Crystal	Space group	Case	Functional	Remark	Volume [Å³ per atom]	lab value
AlInV4C2	P-6m2	at 9 GPa	DFT (r2SCAN)	-	12.0	-
ZnAuLaAs2	P3m1	-	DFT (PBEsol)	-	22.0	-
PtRbCsC2	P3m1	-	DFT (PBEsol)	-	27.0	-
In2B2Sb3As	P3m1	-	rev-vdW-DF2	-	24.7	-
TaVPd	P4mm	at 3 GPa	DFT (r2SCAN)	-	15.2	-
HfGa2CdO6	P-6m2	-	DFT (LDA)	-	12.2	-
O1-NiO2	P-3m1	-1.6% uniaxial strain along [1-100]	r2SCAN+D3(BJ)	-	9.7	-
NbMnCdZnO6	P1	spins alternating (100) planes	DFT (r2SCAN)	-	11.3	-
NpAs	Fm-3m	-	HISS	-	24.5	volume = 24.67 Å³/atom (diffraction)
MoV3C4	I4/mmm	-	DFT (PBEsol)	-	9.1	-
AlGa2In4P7	R3m	-	DFT (r2SCAN)	-	23.4	-
C16H24Cl2N2O4	P-1	-1% biaxial strain in the (001) plane	r2SCAN+D3(BJ)	-	8.4	unstrained C16H24Cl2N2O4 (P-1): volume = 8.71 Å³/atom (100 K, diffraction)
Ca2LaPO6	P21/c	-	MACE-MPA-0 (machine-learned potential)	-	12.6	-
Sr2Ti2O5	P4/mmm	-	hybrid DFT (HSE06)	-	12.9	-
Mo3Nb2Ta	I4/mmm	I4/mmm order with 67% unlike pairs	PET-OMat-S (machine-learned potential)	-	16.9	-
MoSr3O6	C2/m	at 20 GPa	DFT (PBEsol)	-	12.7	-
FeMn5	Cm	-	hybrid DFT (HSE06)	-	10.1	-
CuFe2Se4	C2/m	-	HISS	doubtful: it relaxed to a cell whose proportions differ from the given one's by over 8%	19.2	-
CuCo3Zr8	C222	+1% biaxial strain in the (010) plane	MACE-MPA-0 (machine-learned potential)	-	18.8	-
Nb5Ge3	I4/mcm	+0.5% biaxial strain in the (100) plane	hybrid DFT (HSE06)	-	16.7	-
Pd3RuGe2Si2	P4mm	+0.75% biaxial strain in the (001) plane	DFT (r2SCAN)	-	14.7	-
PtPd3Ga4	R3	-	DFT (r2SCAN)	-	14.8	-
Al6Sr	P4/mmm	-	DFT (PBEsol)	-	21.6	-
SnNd2LaO	P4/mmm	-1% biaxial strain in the (001) plane	hybrid DFT (HSE06)	-	24.5	-